DFT results

crystal & symmetry & system & method & average volume per atom [Å³ per atom] & observed \\
\hline
Y2Ga & I4/mcm & - & r2SCAN & 27.2 & - \\
SnSi7 & Pmm2 & - & PET-OMAD-S (machine-learned potential) & 21.5 & - \\
KZnAs & P6_3/mmc & - & r2SCANh & 26.1 & volume = 26.43 Å³/atom (diffraction) \\
WMnCrAl & F-43m & - & PBEsol & 12.8 & - \\
Hf2NbRh6Zn3 & Immm & -0.75% uniaxial strain along [010] & r2SCAN & 14.9 & - \\
SnSi3Ge6 & Cm & - & CAM-B3LYP & 23.0 & - \\
InGa3N4 & Pmm2 & at 16 GPa & r2SCAN & 11.5 & - \\
Mg2SeTe & I-42d & at 1.5 GPa & r2SCAN & 28.8 & - \\
Ga2AsSb & P3m1 & at 6 GPa & PBEsol & 23.5 & - \\
PtGaAl2 & Cmcm & - & r2SCAN & 16.5 & - \\
HgTe & F-43m & - & SG4 & 34.6 & volume = 33.85 Å³/atom (diffraction) \\
β-cristobalite SiO2 & I-42d & +1.5% biaxial strain in the (110) plane & Tersoff (force field) & 16.1 & unstrained SiO2 (P3221): volume = 12.56 Å³/atom (298 K, diffraction) \\
Ge4S7O & P1 & - & r2SCAN & 23.2 & - \\
Ti2W & I4/mmm & - & HSE06 & 16.7 & - \\
KRbTiF4Cl2 & Cm & - & r2SCAN & 20.3 & - \\
ScAuO2 & R-3m & +2% biaxial strain in the (0001) plane & PBEsol & 13.9 & - \\